DFT results

ordered PbZr0.5Ti0.5O3 in #25, biaxially strained by +1.5% in the (010) plane, cell otherwise fixed | DFT-PBEsol | average nearest-neighbor distance 2.036 Å | minimum first-shell distance around Pb 2.467 Å | distance from Pb to its farthest first-shell neighbor 2.932 Å
Ge3TiO8 in #215 | MACE-MPA-0 (machine-learned potential) | V/N 9.3 Å3/atom
ordered AlP0.5As0.5 in #8 | DFT-PBE | average of the 4 shortest interatomic distances from the Al site 2.433 Å
Hf7CN6 in #166, +1% equibiaxial strain in (0001) | DFT-PBEsol | V/N 11.6 Å3/atom
Ti3Ni3GeSi2 in P-6 | DFT-PBE | heat of formation -0.76 eV atom⁻¹
GaAl2PAs2 in I-4m2 | DFT-r2SCAN (remark: without LO-TO splitting) | top zone-centre optical mode 423 cm^-1
ordered Cd0.5Hg0.5Te in #26, uniaxial strain ∥ [100]: +1.2% | PET-OMAD-S (machine-learned potential) | V/N 34.5 Å3/atom
SnLa2PbO6 in #146 | DFT-PBE | lowest zone-centre optic mode frequency (negative when imaginary) 85.86 cm^-1
3C-SiC in #216 | DFT-PBEsol | static εr 10.4; vs experiment: static permittivity 9.7 (3C, 298 K)
Mg8Mn2Zn3C4 in Cmmm | DFT-PBE | total magnetic moment per atom 0.25 μB per atom
HfGeSi2O8 in #3 | DFT-r2SCAN | computed bandgap 4.47 eV
zinc blende BiIn, +3% equibiaxial strain in (110) | LAK (remark: doubtful) | N(E) within ~0.2 eV of EF 0.062 states/eV per atom
Cr3Ge in Pm-3n, +2% biaxial strain in the (001) plane | PET-OMAD-S (machine-learned potential) | strain energy per atom 13.22 meV per atom | mean in-plane stress (negative in compression) 8.846 GPa
HfMoRu2N2 in P4mm | DFT (LDA) | density 11.54 g/cc | average nearest-neighbor distance 2.049 Å | lattice parameter a 2.967 Å | c-axis lattice parameter 8.247 Å | average distance from the Hf site to its first coordination shell 2.112 Å
ordered In0.5GaAl0.5O3 in #8, +0.75% equibiaxial strain in (010) | DFT-PBEsol | lattice parameter a 12.35 Å | unit-cell parameter b 3.079 Å | c-axis lattice parameter 6.081 Å | density 5.583 g/cc | average nearest-neighbor distance 1.886 Å | minimum first-shell distance around O 1.824 Å
Ti3SiGe4 in #156, fixed Sn3SiGe4 cell | DFT-PBE | average nearest-neighbor distance 2.569 Å | average of the 4 shortest interatomic distances from the Ti site 2.744 Å
Al4PbMgO8 in #216 | DFT-PBEsol | heat of formation -2.65 eV atom⁻¹
AlFeK2F7 in #74 | PBE+U | V/N 14.5 Å3/atom
ordered CuGa0.5In0.5O2 in #164 | HSE06+D3(BJ) | computed bandgap 1.83 eV
TiHgK2Te4 in #121, -4.5% equibiaxial strain in (001) | MACE-MPA-0+D3(BJ) (machine-learned potential) | strain energy per atom 14.44 meV per atom | mean in-plane stress (negative in compression) -1.624 GPa
NiPt7 in #10 | DFT-PBEsol | total magnetic moment per atom 0.19 μB per atom
NiCu4 in R-3m | PET-OMat-S (machine-learned potential) | bulk modulus 155 GPa
ZrTiSe4 in P21 | r²SCANh | computed bandgap 0.82 eV
cubic SrTiO3 in Pm-3m, +1.5% biaxial strain in the (001) plane, other dimensions held | DFT-PBE | lowest zone-centre optic mode frequency (negative when imaginary) -208.2 cm^-1 | one-third of the trace of the high-frequency dielectric tensor 6.425; vs experiment: unstrained SrTiO3 (Pm-3m): electronic permittivity 5.8 (powder, infrared reflectivity fit)